[DFT-r2SCAN] IrLa16Si11 in P-4, no. 81: V/N = 28.9 Å³/atom
[r²SCAN+rVV10] HIRb2Se in P21/m, no. 11: V/N = 36.2 Å³/atom
[DFT-r2SCAN] NTi6 in P-31m, no. 162, no spin: V/N = 15.4 Å³/atom
[DFT-PBEsol] Sr3Cu8Sn4 in P63mc: V/N = 19.0 Å³/atom
[DFT-r2SCAN] GaO6TaTi in P42nm, no. 102: V/N = 10.7 Å³/atom
[DFT-r2SCAN] Al8Mn4Sc in I4/mmm, no. 139: V/N = 15.0 Å³/atom; vs experiment: volume = 14.99 Å³/atom (diffraction)
[r²SCAN+rVV10] TiV2WSb4O20 in P2: V/N = 12.2 Å³/atom
[DFT-r2SCAN] AgCuPr2 in P4/mmm, no. 123: V/N = 25.1 Å³/atom
[r²SCAN+rVV10] HfO3Sn in R-3, no. 148: V/N = 17.0 Å³/atom
[DFT-HSE06] BaO6Ta2 in Pmma, no. 51: V/N = 14.1 Å³/atom
[r²SCAN+U] NbO5W in P-1, no. 2: V/N = 12.0 Å³/atom
[DFT-r2SCAN] GeY2Zn3 in Pmc21, no. 26: V/N = 19.8 Å³/atom
[DFT-r2SCAN] LuO54Zr26 in Fm-3m, no. 225: V/N = 11.0 Å³/atom
[r²SCAN+rVV10] BaGaN in C2/m: V/N = 23.1 Å³/atom
[r²SCAN+rVV10] Ba2CaMoO6 in Fm-3m: V/N = 14.6 Å³/atom; vs experiment: volume = 14.71 Å³/atom (diffraction)
[r²SCAN+rVV10] AlAuTi in P63/mmc, no. 194: V/N = 16.2 Å³/atom
[DFT-r2SCAN] InSiO3 in P-31m: V/N = 13.3 Å³/atom
[r²SCANh] Bi6LaO36Y17 in P1, no. 1: V/N = 15.6 Å³/atom
[DFT-r2SCAN] Al4In2O9 in P-3c1, no. 165: V/N = 9.8 Å³/atom
[DFT-r2SCAN] Hf2Co2Zn in Immm: V/N = 15.4 Å³/atom
[DFT-r2SCAN] Co5CrTi6 in Cmmm, no. 65: V/N = 13.3 Å³/atom
[DFT-r2SCAN] Bi4CdO8 in P-1: V/N = 16.9 Å³/atom
[DFT-r2SCAN] FeTi3 in Immm, no. 71: V/N = 15.1 Å³/atom
[r²SCAN+rVV10] 1T-HfTe2 in P-3m1, no. 164: V/N = 30.9 Å³/atom